Computed values

crystal & space group & case & measured & method & result \\
\hline
Sn2HgS3 & I4/mmm & - & - & rVV10 & lattice parameter a 4.060 Å; c-axis lattice parameter 17.70 Å; theoretical density 6.081 g/cm^3; mean distance to the closest neighbouring atom 2.873 Å \\
Sr₃LaTa₂Fe₂O₁₂ & P1 & ferromagnetic & - & r²SCAN & lattice parameter a 5.629 Å; lattice constant b 5.639 Å; c-axis lattice parameter 7.984 Å; theoretical density 6.994 g/cm^3; mean distance to the closest neighbouring atom 2.091 Å \\
Ta₃NbO₁₀ & Cm & at 4 GPa & - & r²SCAN & lattice parameter a 7.640 Å; lattice constant b 7.690 Å; c-axis lattice parameter 6.771 Å; theoretical density 6.930 g/cm^3; mean distance to the closest neighbouring atom 1.921 Å; minimum distance from O to its nearest neighbors 1.868 Å \\
C₄H₅N₃O₂ & P1 & under uniaxial strain of -1% in the [010] direction & C4H5N3O2 (P1): a = 3.898, b = 5.723, c = 6.267 Å (single crystal, 104.8 K, single-crystal X-ray diffraction, on the paper's own axes) & HSE06+D3 & lattice parameter a 4.052 Å; lattice constant b 5.631 Å; c-axis lattice parameter 6.027 Å; theoretical density 1.589 g/cm^3; mean distance to the closest neighbouring atom 1.169 Å; minimum distance from C to its nearest neighbors 1.079 Å \\
La₂PdPtGe₂N₂ & P-4m2 & under uniaxial strain of -0.8% in the [110] direction & - & r²SCAN & lattice parameter a 3.996 Å; c-axis lattice parameter 8.802 Å; theoretical density 8.892 g/cm^3; mean distance to the closest neighbouring atom 2.153 Å; minimum distance from Ge to its nearest neighbors 1.887 Å; longest Ge–X distance (X = first-shell neighbor) 1.887 Å \\
CoIn₃ & P4₂/mnm & under uniaxial strain of +2.25% in the [110] direction & unstrained CoIn3 (P42/mnm): a = 6.834, c = 7.092 Å (diffraction) & r²SCAN & lattice parameter a 6.873 Å; c-axis lattice parameter 7.027 Å; theoretical density 8.075 g/cm^3; mean distance to the closest neighbouring atom 2.603 Å; minimum distance from Co to its nearest neighbors 2.581 Å; longest Co–X distance (X = first-shell neighbor) 3.014 Å \\
Ag2HgSiS2Se2 & Fmm2 & - & - & r²SCAN & lattice parameter a 8.010 Å; lattice constant b 8.199 Å; c-axis lattice parameter 11.76 Å; theoretical density 5.733 g/cm^3; mean distance to the closest neighbouring atom 2.335 Å \\
CdZnS₂ & P-4m2 & ε_biax = -0.8% in the (110) plane & - & GGA-PBEsol & lattice parameter a 3.938 Å; c-axis lattice parameter 11.23 Å; theoretical density 4.614 g/cm^3; mean distance to the closest neighbouring atom 2.399 Å; minimum distance from Cd to its nearest neighbors 2.501 Å; longest Cd–X distance (X = first-shell neighbor) 2.506 Å \\
SbAlCl₆ & C2/m & ε_biax = +1% in the (010) plane & - & HSE06+D3 & lattice parameter a 14.77 Å; lattice constant b 11.47 Å; c-axis lattice parameter 6.560 Å; theoretical density 2.306 g/cm^3; mean distance to the closest neighbouring atom 2.206 Å; minimum distance from Sb to its nearest neighbors 2.317 Å \\
α-Mg₂V₂O₇ & - & under uniaxial strain of -1% in the [010] direction & Mg2V2O7 (P21/c): a = 6.599, b = 8.406, c = 9.472 Å (diffraction, on the paper's own axes); unstrained Mg2V2O7 (phase not stated): density = 3.1 g/cm³ (298 K) & HSE & lattice parameter a 6.630 Å; lattice constant b 8.307 Å; c-axis lattice parameter 9.504 Å; theoretical density 3.393 g/cm^3; mean distance to the closest neighbouring atom 1.746 Å; minimum distance from Mg to its nearest neighbors 2.012 Å \\
Al₃In₃P₂N₃Sb & Pmm2 & ε_biax = +0.5% in the (100) plane & - & r²SCAN & lattice parameter a 3.904 Å; lattice constant b 10.44 Å; c-axis lattice parameter 5.427 Å; theoretical density 4.891 g/cm^3; mean distance to the closest neighbouring atom 2.153 Å; minimum distance from Sb to its nearest neighbors 2.569 Å \\
WCo₂Rh & I4/mmm & at 5 GPa & - & GGA-PBEsol & lattice parameter a 4.257 Å; c-axis lattice parameter 5.355 Å; theoretical density 13.85 g/cm^3; mean distance to the closest neighbouring atom 2.514 Å; mean distance d_avg of the 14 nearest atoms from the Rh site 2.679 Å \\